At the SevenNet-0 (machine-learned potential) level, NiSi (Pmmn, no. 59) (remark: doubtful: it relaxed to a cell whose proportions differ from the given one's by over 8%; without LO-TO splitting) shows a highest zone-center phonon frequency of 427 cm⁻¹. In experiments on NiSi (Pnma), the highest zone-centre phonon is 398 cm⁻¹ (film, Raman scattering at room temperature).
According to rSCAN, CsRbSnCl6 (F-43m, no. 216) has a mean electron effective mass of 0.53 electron masses.
According to GFN1-xTB (tight binding), WSSe (P-6m2, no. 187) (P-6m2-ordered, unlike-pair fraction 0%) has a volume of 17.9 Å³ per atom.
According to PBEsol, NbTi3Si4 (Pmmm) has a formation energy of -0.57 eV per atom.